Calculated properties

compound	space group	case	experiment	theory	remark	result
Sn₂NaKCl₆	R3	neutral potassium antisite on the tin site (6-fold site), 30 atoms per supercell	-	HSEsol	-	computed widest gap near the Fermi level 2.546 eV; computed gap between filled and empty levels 0.000 eV
CePdCd	P-62m	-	-	HSE06	-	density of states within about 0.2 eV of the Fermi level 0.543 states/eV per atom; spin polarisation near the Fermi level -3.62 %; largest spin moment on one atom 1.006 μB
Al₆CuNi₃Ru₂	P4mm	neutral vacant ruthenium site (site 2 of 2), 48 atoms per supercell	-	r2SCAN+SOC	-	density of states within about 0.4 eV of the Fermi level 0.374 states/eV per atom
InOsBa₂O₆	Fm3̄m	barium-site sodium, 1 out of 6	-	HSEsol	not the ground state	computed widest gap near the Fermi level 1.434 eV; computed gap between filled and empty levels 0.000 eV; net spin moment of the cell 8 μB; largest spin moment on one atom 1.581 μB
beta-MoMgO₄	-	molybdenum-site manganese (site 2 of 2), 1 out of 4	-	r²SCAN	-	net spin moment of the cell 1 μB; largest spin moment on one atom 0.785 μB
ZrLa₂CaO₆	P2₁/c	(0 1 0) facet, thickness t = 6.0 Å	-	r²SCAN	-	surface energy 1.10 J/m²
IrY₂LaO₇	Cmcm	-	-	GGA-PBEsol	-	density of states within about 0.4 eV of the Fermi level 0.376 states/eV per atom; spin polarisation near the Fermi level -26.54 %; largest spin moment on one atom 0.905 μB
Co₈Ir	I4/mmm	(0 0 1) facet, thickness t = 7.0 Å	-	HSE06	doubtful: the cells may be in different spin or electronic states, so their differences needn't come from the stated change	work function 4.19 eV
AlZnY₂	Fm3̄m	(1 1 0) facet, thickness t = 5.0 Å	-	GGA-PBEsol	-	work function 3.41 eV
RhMo₂V₃	P4/mmm	(1 0 1) facet, thickness t = 8.6 Å	-	r²SCAN	-	density of states within about 0.2 eV of the Fermi level 0.945 states/eV per atom
MoW₂Nb	F4̄3m	-	-	GGA-PBEsol	without LO-TO splitting	highest zone-center phonon 250 cm⁻¹
LiNaTe	Pnma	-	volume = 25.07 Å³/atom (diffraction)	GAM	-	volume 26.5 Å³ per atom
CuIr₄	I4/m	copper-site gold, 1 out of 8	-	GGA-PBEsol	-	substitution energy 0.96 eV
Pb6Sn2Se2AsTe5	R3m	middle pair	-	r²SCAN	-	lattice constant a 8.890 Å; lattice constant c 44.77 Å; shortest distance between the two As atoms 6.356 Å
ordered Cd₀.₈Hg₀.₂Se	R3m	(112̄0) facet, thickness t = 4.3 Å	-	r²SCAN	-	electron affinity 3.84 eV
Ga₄PBi₃	P4̄3m	-	-	PET-OMat-S (machine-learned potential)	-	longitudinal speed of sound in a polycrystal 3.229 km/s; transverse speed of sound in a polycrystal 1.779 km/s; elastic Debye temperature 189.8 K
ZrCo₂Ge₂	I4/mmm	-	-	LDA	doubtful: it includes the strain energy of another functional's geometry	formation energy -0.60 eV per atom
SbP₅	P2₁/m	(0 0 1) facet, thickness t = 5.4 Å	-	HSE06	-	electron affinity 4.20 eV
GeSi₁₃	Cm	silicon-site gallium (site 7 of 7), 1 out of 65	-	r2SCAN+rVV10	doubtful	substitution energy 0.45 eV
CoPt2	I41/amd	(110) surface, 8.0 Å film	-	GGA-PBEsol	-	magnetic moment 0.89 μB per atom
AlZnPS	-	slab model of the (112̄0) surface, ~13 Å thick, indexed on the ordered crystal's axes, outermost P replaced by As	-	HSE06	-	computed band gap 2.54 eV
In₂Ti₂N	R3̄m	-	-	HSE06	-	density of states within about 0.4 eV of the Fermi level 0.409 states/eV per atom
Mo₅NbTa₂	I4/mmm	-	-	r2SCAN+SOC	doubtful: it includes the strain energy of another functional's geometry	formation energy -0.16 eV per atom
Sr₅Si₂As	I4/mcm	neutral vacant silicon site, 32 atoms per supercell	-	r²SCAN	-	largest shift of a host atom 0.174 Å
CsLiMgS2	C2/m	-	-	HSE06	-	computed widest gap near the Fermi level 4.224 eV; computed gap between filled and empty levels 4.224 eV
Cu₃AgSr₂Sb₄	P4̄m2	neutral vacant antimony site (site 1 of 3), 30-atom supercell, referenced to the pure elements	-	TM	doubtful: it includes the strain energy of another functional's geometry	formation energy 1.20 eV
rorisite (CaFCl)	-	neutral vacant calcium site, in-plane strain: +1.2% biaxial, plane: (001), cell size: 24 atoms, μ_i = μ_i(pure element)	-	r2SCAN+rVV10	-	formation energy 11.81 eV
Cr4AlTe8	F-43m	(001) surface, 5.5 Å film	-	r²SCAN	-	density of states within about 0.2 eV of the Fermi level 0.390 states/eV per atom; spin polarisation near the Fermi level 94.46 %; largest spin moment on one atom 3.309 μB
V₂NiO₆	Amm2	(0 1 0) facet, thickness t = 5.3 Å	-	r2SCAN+rVV10	-	ionization energy 7.78 eV
NiWTi₂	P4/mmm	(1 1 0) facet, thickness t = 4.4 Å	-	MACE-MPA-0 (machine-learned potential)	-	surface energy 2.07 J/m²
PtCaH₄	Immm	(0 0 1) facet, thickness t = 10.2 Å	-	LDA	-	computed smallest direct gap 1.445 eV
InAg₄Au	-	slab model of the (100) surface, ~13 Å thick, indexed on the ordered crystal's axes, outermost Ag replaced by Pd	-	GGA-PBEsol	-	mean distance to the nearest neighbour 2.732 Å; height between the outermost atoms 11.00 Å; distance from a replaced site to the nearest atom of the rest of the film 2.651 Å